We ran r2SCAN+rVV10 on Ba8CoFe3S16 (Pm) and found that its V/N is 25 A^3/atom.
We ran r2SCAN+rVV10 on the (110) surface of CuMg2ScTe4 (I-4) (remark: perhaps lowered by a distortion) and found that its surface energy per unit area is 0.5 J m⁻².
When ordered Sn0.1Ge0.9 (P-1) is calculated with r2SCAN+rVV10, the computed energy gap is 0.2 eV. Experimentally, Sn0.1Ge0.9 (alloy, Fd-3m) has a smallest direct gap of 0.53 eV (film, 59 nm, 82 K, photovoltage spectroscopy).
We ran r2SCAN+rVV10 on BaBi12Ir4 (Im-3) and found that its mass density is 12.10 g cm⁻³, its ΔE vs. competing phases is -4 meV atom⁻¹ and its atomisation energy per atom is 3.91 eV atom⁻¹.
We ran r2SCAN+rVV10 on Mg2HfTe4 (Cmmm) and found that its enthalpy of formation is -1.0 eV atom⁻¹.
We ran r2SCAN meta-GGA on the (10-14) surface plane of O3Sc2 (R-3c) and found that its surface energy per unit area is 1.7 J m⁻².
We ran r2SCAN meta-GGA on Ba3O9RaSr (I4mm) and found that its magnetization M is 0.0 μB/atom.
When AgZr6C3S6 (P-31m) is calculated with r2SCAN meta-GGA, the enthalpy of formation is -1.3 eV atom⁻¹.
When CaMgTe2 (Fd-3m) is calculated with DD-r2SCANH with spin-orbit coupling, the computed energy gap is 2.7 eV.
We ran r2SCAN+rVV10 on MgS3TeZn3 (P3m1) and found that its magnetization M is 0.0 μB/atom.
When the (101) surface plane of Cu2LiS4Sb (I-4) is calculated with r2SCAN+rVV10, the surface energy per unit area is 0.5 J m⁻².
When Al3ScTi2 (Cmmm) is calculated with DFT (PBEsol), the V/N is 17 A^3/atom.